Q: What does r2SCAN meta-GGA give for a neutral sulfur monovacancy (V_{S}) (site 4 of 7) in trigonal Hf3TaS7Se (P3m1) (36-atom cell)?
A: The electronic DOS in a window of about ±0.4 eV centered on the Fermi energy is 0.199 states/eV per atom.

Task: estimate the HSE06 hybrid DFT result for a (010) slab of orthorhombic TlGaO2 (Ima2) (12.0 Å film).
Answer: specific surface energy 0.77 J/m²

Task: estimate the SG4 result for beta-BiTaO4.
Answer: calculated largest energy gap near the Fermi level 2.806 eV and calculated occupied-unoccupied gap 2.806 eV
In experiments on BiTaO4 (P-1), the band gap is 2.77 eV (powder, UV-visible diffuse reflectance).

Q: What does r2SCAN meta-GGA give for a neutral Ni vacancy in La2FeNiGe4 (Amm2) (32-atom cell, from the pure elements)?
A: The ΔE_f is 1.03 eV.

Task: estimate the SevenNet-l3i5 (machine-learned potential) result for a substitutional nitrogen impurity at the oxygen site (N_{O}) (site 2 of 4) in JBW zeolite SiO2 (1 in 24).
Answer: substitutional energy 5.21 eV

Q: What does DD-PBE0 give for Al2SSe2 (I41md)?
A: The calculated largest energy gap near the Fermi level is 4.218 eV and the calculated occupied-unoccupied gap is 4.218 eV.

Task: estimate the r2SCAN meta-GGA result for a substitutional cadmium impurity at the indium site (Cd_{In}) in hexagonal CuIn (P63/mmc) (1 in 12) (remark: doubtful).
Answer: substitutional energy -0.03 eV

Q: What does HSE06 hybrid DFT give for a neutral phosphorus antisite on the aluminum site (P_{Al}) in hexagonal Ti6Al2P (P-62m) (54-atom cell)?
A: The electronic DOS in a window of about ±0.4 eV centered on the Fermi energy is 0.527 states/eV per atom.